Q: What does DFT-HSE06 give for N-Nb2O5 (C2/m)?
A: The calculated E_gap is 3.0 eV.
Experiment gives Nb2O5 (phase not stated) a band gap of 3.4 eV (n-type).

Task: estimate the DFT-PBEsol result for Ni₃GeTe₂ (P6₃/mmc).
Answer: mass density 7.88 g/cc and electronic density of states at the Fermi level N(EF) 0.64 per eV per atom
When Ni3GeTe2 (P63/mmc) is measured, the density is 7.89 g/cm³ (hexagonal, X-ray density).

Task: estimate the DFT-r2SCAN result for Dy₂Tl₅In (I4/mmm).
Answer: V/N 26 Å3/atom

Task: estimate the DFT-r2SCAN result for SrCdGe₂O₆ (R3).
Answer: net magnetization 0.0 Bohr magnetons per atom

Task: estimate the r2SCAN+rVV10 result for Na₂BaO₂ (P3̄m1).
Answer: heat of formation -2.0 eV/atom

Q: What does DFT-r2SCAN give for FePd3H (Pm-3m)?
A: The transport spin polarisation Pt is 0.0 %, the minimum plasma frequency over all directions is 2.65 eV, the maximum plasma frequency over all directions is 2.65 eV, the resistivity–mean free path product is 27.8 10⁻¹⁶ Ω m², the minimum ρλ over the transport axes is 27.8 10⁻¹⁶ Ω m² and the resistivity–mean free path product along the least favorable axis is 27.8 10⁻¹⁶ Ω m².

Q: What does DFT-r2SCAN give for TiPN₃ (Cc)?
A: The V/N is 13 Å3/atom.

Task: estimate the linear response in PBEsol result for AlB₂ (P6/mmm).
Answer: λ 0.43

Q: What does Boltzmann transport at a constant relaxation time (r2SCAN's bands fitted to HSE06's, with spin-orbit coupling) give for Li₄SrP₂ (R3̄m) (temperature: 600, bands: hse06, doping: 20)?
A: The Seebeck coefficient at 600 K and an electron concentration of 10²⁰ cm⁻³ in the constant relaxation time approximation is -225 μV/K, the electron m*_cond at n = 10²⁰ cm⁻³ and 600 K is 0.47 m_e, the n-type Nv*K* at 600 K and a carrier density of 10²⁰ cm⁻³ is 4.5, the n-type PF_max (600 K, τ = 10 fs) is 36.4 μW/(cm K²), the maximum n-type power factor along the best axis at 600 K (τ = 10 fs) is 49.9 μW/(cm K²) and the n-type power factor anisotropy at 600 K (best-axis peak over worst-axis value at the same doping) is 1.7.

Q: What does r2SCAN, with a core hole give for Cs₂Pd₅Se₆ (R3̄m) (element: Pd)?
A: The average Pd 3d5/2 binding energy (core-hole method) is 336.02 eV and the maximum Pd 3d5/2 BE difference between sites is 1.63 eV.

Task: estimate the DFT-r2SCAN result for NaTlS (R3̄m).
Answer: net magnetization 0.0 Bohr magnetons per atom

Q: What does DFT-r2SCAN give for LaIrB (Cmce)?
A: The net magnetization is 0.0 Bohr magnetons per atom.

Q: What does r2SCAN+rVV10 give for BaTlPbH (P3m1)?
A: The heat of formation is -0.4 eV/atom.

Task: estimate the DFT-r2SCAN result for Ba₂Nb₅O₉ (P4/mmm).
Answer: V/N 13 Å3/atom
Experimentally, it has a volume of 13.29 Å³/atom (diffraction).

Task: estimate the r2SCAN+rVV10 result for Li₂BeF₄ (I4/m).
Answer: V/N 14 Å3/atom
When Li2BeF4 (R-3) is measured, the volume is 10.82 Å³/atom (diffraction).

Task: estimate the DFT-r2SCAN result for Ti₄MoC₄N (R3̄m).
Answer: net magnetization 0.0 Bohr magnetons per atom